First-principles data

As measured, the (0001) surface of Ti (P63/mmc) has a work function of 4.6 eV ((0001) face). Within DFT (PBE), an α-Ti(0001) slab (space group P6_3/mmc) (9.3 Å slab) is found to have a WF of 4.44 eV.

Within DFT (PBEsol), In substituting for Sn in SnSi3Ge4 (space group R3m) (1 in 4) is found to have a density of states N(E) averaged over approximately EF ± 0.4 eV of 0.087 states/eV per atom.